DFT results

Crystal & Symmetry & System & Theory & Isotropic aggregate V$_{P}$ [km/s] & Speed of sound (shear waves, polycrystal) [km/s] & Elastic-constant Debye temperature T$_{D}$ [K] & expt. \\
\hline
cubic CaCuBi & F-43m, #216 & - & PET-OMAD-S (machine-learned potential) & 3.682 & 2.182 & 250.2 & - \\
cubic ZnSe & - & - & DFT-r2SCAN & 4.489 & 2.410 & 283.4 & longitudinal speed of sound 4.27 km/s (298 K), transverse speed of sound 2.46 km/s, Debye temperature 275 K (low-temperature limit) \\
cubic Cu$_{4}$InSb & F-43m, #216 & - & MACE-MPA-0 (machine-learned potential) & 3.744 & 1.799 & 240.5 & - \\
B1 YN & - & - & PET-OMat-S (machine-learned potential) & 7.336 & 4.526 & 606.2 & - \\
galena (PbS) & Fm-3m & - & DFT-r2SCAN & 3.680 & 2.080 & 230.6 & longitudinal speed of sound 3.649 km/s (295 K, Voigt-Reuss-Hill average of measured elastic constants), transverse speed of sound 1840 m/s, or 1.84 km/s (cubic, 298 K), Debye temperature 229 K (rock salt, 300 K) \\
orthorhombic ScTiAu$_{2}$ & Pmm2, #25 & 3 + 3 superlattice & DFT-PBEsol & 3.947 & 1.806 & 232.9 & - \\
tetragonal GdInAl$_{2}$ & P4/mmm, #123 & - & DFT-PBEsol & 4.670 & 2.846 & 341.0 & - \\
rock-salt ZrC & Fm-3m, #225 & - & PET-MAD-S 1.6 (machine-learned potential) & 8.011 & 4.887 & 680.4 & longitudinal speed of sound 8.24 km/s (298 K), Debye temperature 649 K (calorimetric, per gram-atom of alloy, low-temperature heat capacity) \\
α-TiCr$_{2}$ & - & - & PET-OMat-S (machine-learned potential) & 6.631 & 3.135 & 442.0 & - \\
cubic TiFeIrGa & F-43m, #216 & - & PET-OMat-S (machine-learned potential) & 5.456 & 2.994 & 417.1 & - \\
tiemannite (HgSe) & - & - & DFT (LDA) & 3.056 & 1.339 & 148.2 & Debye temperature 151 K (from elastic constants, 10 MHz pulse-echo elastic constants) \\